Calculated properties

Formula  Symmetry  Case  Method  Remark  Result  measured
MoNbSi4  Amm2  -  PET-MAD-S 1.6 (machine-learned potential)  doubtful: it relaxed to a cell whose proportions differ from the given one's by over 8%  cell volume per atom 14.1 Å³/atom  -
Ni4AuCuSn2  R-3m  -1.5% [11-20] uniaxial strain  LDA  -  cell length c 20.78 Å; crystallographic density Dx 11.54 g/cm3; mean distance to the closest neighbouring atom 2.511 Å; minimum first-shell distance around Au 2.607 Å; largest Au–ligand distance in the first coordination shell 3.066 Å; average Poisson strain 0.779 %  -
Hf3Ti5N8  P4/mmm  -  PBE  -  near-Fermi-level density of states (DOS, window half-width ≈ 0.4 eV) 0.426 states/eV per atom; ΔE vs. Pmmm order 1.377 meV/atom  -
GaNbC2  P63mc  -  PET-OMAD-S (machine-learned potential)  without LO-TO splitting  highest-frequency Γ mode without LO–TO splitting 769 cm⁻¹  -
Ta3AlC2  P63/mmc  -2.25% biaxial strain in the (0001) plane  PBE  -  lattice strain perpendicular to the (0001) planes 1.445 %  -
HfSn3S8  R-3m  -  HSE06@PBE  -  theoretical Eg (direct) 1.633 eV  -
silicon diselenide  P-3m1  -  LDA  -  cell volume per atom 20.5 Å³/atom  SiSe2 (Ibam): volume 28.28 Å³/atom (diffraction)
soda niter (sodium nitrate)  -  at 8 GPa  PBEsol  -  a-axis lattice constant 4.973 Å; cell length c 14.52 Å; crystallographic density Dx 2.723 g/cm3; mean distance to the closest neighbouring atom 1.452 Å; minimum first-shell distance around O 1.254 Å; largest O–ligand distance in the first coordination shell 1.254 Å  NaNO3 (R-3c) at ambient pressure: density 2.257 g/cm³ (trigonal); NaNO3 (soda niter (calcite type), R-3c) at ambient pressure: a = 5.07, c = 16.829 Å (298 K, X-ray diffraction)
SbNbSe2Te2  P-6m2  in the AsNbSe2Te2 lattice  PBE+D3(BJ)  -  near-Fermi-level density of states (DOS, window half-width ≈ 0.2 eV) 0.673 states/eV per atom  -
PbCl2  P63mc  -  HSEsol  -  theoretical Eg (direct) 4.035 eV  PbCl2 (orthorhombic, Pnma): band gap 4.86 eV (5 K, from n=1 and n=2 excitons, assumed hydrogenic, exciton series)
HfMoO5  Pm  -  PBE  -  theoretical Eg (direct) 0.991 eV  -
tantalum pentoxide  Cmmm  biaxial ε∥ = +1.5%, (001) plane  PBE  -  cell volume per atom 14.5 Å³/atom  unstrained Ta2O5 (Pmmm): volume 12.73 Å³/atom (diffraction)